NbSe8Ti3 (Pm-3m), at 4.5 GPa; RPBE; max. atomic spin moment ms: 0.376 μB
LiInMn4O10 (Pm); r2SCAN; max. atomic spin moment ms: 3.650 μB
CdNi2O4 (Fd-3m), spins ferromagnetic; HSE06; max. atomic spin moment ms: 1.150 μB
NaMnO2 (sodium manganese(III) oxide) (P-1), at 4.5 GPa; HSE03; max. atomic spin moment ms: 3.735 μB [experiment: NaMnO2 (P-1) at ambient pressure: ordered moment 2.92 μB (for Mn, neutron powder diffraction)]
ZnCr2O4 (zinc chromite) (Fd-3m), ↑↓↑↓ spin stacking of (001) planes; PBEsol; max. atomic spin moment ms: 2.288 μB; ΔE vs. ferromagnetic start: -77.21 meV per Cr atom
CrF2 (chromium difluoride) (P2_1/c), ε_[100] = +2.25%, uniaxial; PBE; max. atomic spin moment ms: 4.059 μB [experiment: CrF2 (P21/c): ordered moment 3.6 μB (for Cr, give or take 0.2, at 1.9 K, by neutron diffraction, on a powder)]
HMnO2 (Pnma), initial structure Pmc2_1; PBEsol (remark: not the ground state); max. atomic spin moment ms: 3.675 μB; energy relative to the P21/c phase: 2.44 meV atom⁻¹
beta-H2NiO2, at 0.5 GPa; B3LYP; max. atomic spin moment ms: 1.686 μB [experiment: H2NiO2 (beta, brucite type, P-3m1) at ambient pressure: ordered moment 2 μB (powder, for Ni, neutron diffraction)]
FeMn4NiO8 (P1); PBE+U; max. atomic spin moment ms: 4.520 μB
CoMnO6Sn2 (R3); PBE (remark: not the ground state); max. atomic spin moment ms: 4.407 μB
Ni3TeO6 (trinickel tellurate) (R3), ferromagnetic; HSE06; max. atomic spin moment ms: 1.734 μB [experiment: Ni3TeO6 (R3): ordered moment 2.03 μB (for Ni, neutron powder diffraction)]
NiWO4 (P2/c), spins alternating (001) planes; mBJ; max. atomic spin moment ms: 1.797 μB [experiment: NiWO4 (P2/c): ordered moment 2.25 μB (for Ni, by neutron diffraction, on a single crystal)]
Ag3O3V (I-43m); r2SCAN; max. atomic spin moment ms: 0.000 μB
CdMnTi2O6 (R-3), R-3 order with 0% unlike pairs; RPBE (remark: not the ground state); max. atomic spin moment ms: 4.474 μB; ΔE vs. R3 order: 0.328 meV atom⁻¹
MnNiO6Y2 (P-6m2); HSE06; max. atomic spin moment ms: 3.184 μB [experiment: MnNiO6Y2 (P21/c): ordered moment 3.12 μB (for Mn, 10 K, neutron powder diffraction)]
Mn7NbO12 (Cm); r2SCAN; max. atomic spin moment ms: 4.600 μB